Calculated properties

NbPt4Pd2 [C2/m, #12]; PET-OMAD-S (machine-learned potential); V/N: 15.1 Å^3/atom
Zr3Cu4Al2 [C2/m]; r2SCAN; V/N: 16.4 Å^3/atom
Co5Te6 [R-3, #148]; PET-OMat-S (machine-learned potential); V/N: 19.0 Å^3/atom
VIr8Ni2 [C2/m, #12]; PBEsol; V/N: 13.3 Å^3/atom
Ni9Hf4Ti5 [P31m, #157]; r2SCAN; V/N: 14.5 Å^3/atom
Sr4O3 [P-43m]; PBEsol; V/N: 25.9 Å^3/atom
ScSbS2 [C2/c, #15]; r2SCAN; V/N: 23.8 Å^3/atom
TaIrAl [P-62m]; PBEsol; V/N: 15.4 Å^3/atom
YLuNi8Cd2 [P-4m2, #115]; PBEsol (remark: doubtful: the cell may not be fully relaxed); V/N: 13.7 Å^3/atom
BaAg4Zn [P-6m2, #187]; HSE06; V/N: 22.9 Å^3/atom
CsRbMnI6 [F-43m, #216]; r2SCAN; V/N: 41.5 Å^3/atom
Ba3CaW2O6F8 [P1, #1]; PBEsol; V/N: 14.7 Å^3/atom
Sr3NBi [Pm-3m, #221]; LDA; V/N: 26.6 Å^3/atom
GeSi2 [Pmna, #53]; PBEsol; V/N: 21.0 Å^3/atom
Ce2GeCl2 [P-3m1, #164]; rev-vdW-DF2; V/N: 27.9 Å^3/atom
ordered Hf0.5Zr0.5O [P321, #150]; r2SCAN; V/N: 12.7 Å^3/atom
Hf5NbRu6 [Immm, #71]; PET-MAD-S 1.6 (machine-learned potential); V/N: 16.8 Å^3/atom
Mg3BePo4 [P-43m, #215]; r2SCAN; V/N: 33.7 Å^3/atom
FePd3Au [C2/c, #15]; PBEsol; V/N: 14.6 Å^3/atom
Pt2PdCu3 [P4/mmm, #123]; r2SCAN; V/N: 13.4 Å^3/atom
AgAl [Fd-3m, #227]; PBEsol; V/N: 16.2 Å^3/atom [measured: AgAl (R-3m): volume = 17.18 Å³/atom (diffraction)]
InCuSb [F-43m]; PBEsol; V/N: 21.7 Å^3/atom
antiperovskite Sr3SnO [Pm-3m, #221]; LDA; V/N: 25.4 Å^3/atom
Mg2Al3GaO8 [R-3m]; r2SCAN; V/N: 9.7 Å^3/atom